At the DFT (PBE) level, a (0001) film of Rb3Bi (about 12 Å thick, with Na for the outermost Rb) shows a calculated band gap of 0.00 eV.
At the BLYP level, Al$_{3}$PAs$_{2}$ (No. 119) shows a calculated largest energy gap near the Fermi level of 1.696 eV and a calculated occupied-unoccupied gap of 1.696 eV.
At the RPBE level, an ultrathin sheet of SnTiS$_{2}$Se$_{2}$ (No. 10) (N = 2 layers) (remark: doubtful: it includes the strain energy of another functional's geometry) shows a cleaving energy of -0.28 J/m^2.
At the DFT (r2SCAN) level, a neutral Te vacancy (site 5 of 6) in CdZn5Te6 (P1) (24-atom cell, from the pure elements) shows a formation energy of 3.00 eV.
According to PBE0, ordered W$_{0.5}$Mo$_{0.5}$Se$_{2}$ (No. 187) has a calculated largest energy gap near the Fermi level of 2.137 eV and a calculated occupied-unoccupied gap of 2.137 eV. When W0.5Mo0.5Se2 (monolayer, P63/mmc) is measured, the optical gap is 1.65 eV (monolayer, 12 K, photoluminescence).
At the DFT (PBE) level, a (0 1 0) slab of Ti$_{2}$CN (No. 59) (film 6.4 angstroms in thickness) shows a workfunction of 3.41 eV.
At the RPBE level, a (1 0 0) slab of ordered Ga$_{0.2}$Al$_{0.8}$As (No. 44) (film 4.1 angstroms in thickness) shows an electron affinity χ of 3.36 eV.
According to DFT (LDA), the neutral silicon vacancy ($\mathrm{V_{Si}}$) (site 1 of 2) in MoSiC$_{2}$ (No. 156) (32 atoms/cell) has a D(E) averaged from about 0.4 eV below to about 0.4 eV above E$_{F}$ of 0.426 states/eV per atom.
According to revPBE, a (1 0 0) slab of In$_{3}$P$_{2}$As (No. 44) (film 6.3 angstroms in thickness) has an electron affinity χ of 4.46 eV.
At the DFT (PBE) level, a (1 1 0) slab of zircon-type HfSiO$_{4}$ (film 7.0 angstroms in thickness) shows an average distance from each atom to its closest neighbor of 1.731 Å, a film thickness t from the outermost nuclear positions of 6.583 Å and a shortest interatomic distance of 1.636 Å.
At the DFT (LDA) level, a (10-10) slab of NiAs-type CuSn (No. 194) (film 10.6 angstroms in thickness) shows a specific surface energy of 1.06 J/m^2.
At the DFT (PBEsol) level, the (100) surface of TiAu2 (I4/mmm) (5.1 Å film) shows a net magnetization of 0.23 μB per atom.
At the DFT (LDA) level, CdCl2-type CoCl$_{2}$ shows an average volume per atom of 18.0 Å3/atom. When it is measured, the volume is 21.09 Å³/atom (diffraction).
According to hybrid DFT (HSE06), a (0 1 0) slab of ScYO$_{3}$ (No. 11) (film 7.5 angstroms in thickness) has an ionization energy of 5.71 eV.
According to DFT (r2SCAN), a rhenium substitutional on tantalum ($\mathrm{Re_{Ta}}$) in TaHf$_{3}$Se$_{7}$Te (No. 156) (on 1 of 4 sublattice sites) has a D(E) averaged from about 0.4 eV below to about 0.4 eV above E$_{F}$ of 0.151 states/eV per atom.
According to DFT (PBEsol), a (1 1 0) slab of SnPdTh (No. 216) (film 14.2 angstroms in thickness) has a workfunction of 3.45 eV.